Calculated properties

When HoAu3 (space group Pmmn) is calculated with LAK, the average volume per atom is 21 Å^3/atom. As measured, HoAu3 (Pmmn) has a volume of 19.13 Å³/atom (diffraction). We ran HSE06 on Sn₃HgCs₂S₈ (space group P2₁2₁2₁) and found that its average volume per atom is 34 Å^3/atom. In the lab, Sn3HgCs2S8 (P212121) shows a volume of 30.25 Å³/atom (293 K, diffraction). When disilicon dinitride oxide (space group Cmc2₁) is calculated with vdW-DF-cx, the average volume per atom is 12 Å^3/atom. As measured, it has a volume of 11.82 Å³/atom (diffraction). We ran revPBE on fergusonite LaNbO4 (space group C2/c) and found that its average volume per atom is 15 Å^3/atom. When LaNbO4 (C2/c) is measured, the volume is 13.85 Å³/atom (diffraction).